| compound | symmetry | case | measured | theory | result |
|---|---|---|---|---|---|
| Hf6CoGa2 | No. 189 | at 16 GPa | - | OFR2 | volume per atom 16.8 Å^3/atom |
| full-Heusler FeCo2Ge | - | -3% biaxial strain in the (110) plane | - | LAK | mean density of states in a window of roughly ±0.2 eV centred on EF 0.141 states/eV per atom; DOS spin polarization near EF 99.03 %; maximum atom-resolved spin moment 3.108 μ_B |
| Gd3S2F4 | No. 139 | +3% uniaxial strain along [001] | - | HSEsol | volume per atom 16.4 Å^3/atom |
| As2SeS2O2 | No. 15 | - | - | rev-vdW-DF2 | average electron effective mass 0.47 m0 |
| CsRbPdC2 | No. 156 | - | - | MS0 | average electron effective mass 0.52 m0 |
| NaAlW2O8 | P-3m1 | - | NaAlW2O8 (orthorhombic): refractive index 1.658 (at 589 nm, least principal value) | r²SCAN | onset energy of strong light absorption (abs. coeff. 10/μm) 5.193 eV; R(589 nm) 10.54 %; real part of the complex refractive index at 589 nm 1.961; extinction coefficient κ (λ = 589 nm) 0.000; real part of the complex refractive index at 193 nm 1.793 |
| spinel-type Li2MoO4 | - | - | - | vdW-DF-C09 | Hill-averaged shear modulus GH 44.36 GPa; polycrystalline Young's modulus (Hill) 110.7 GPa; elastic modulus C11 122.5 GPa; elastic modulus C12 48.44 GPa; elastic modulus C44 50.03 GPa |
| Mn | No. 194 | at 10 GPa, started as P63/mmc | Mn (P4132) at ambient pressure: band gap 0 eV (a metal, no gap) | PBEsol | computed energy gap 0.00 eV |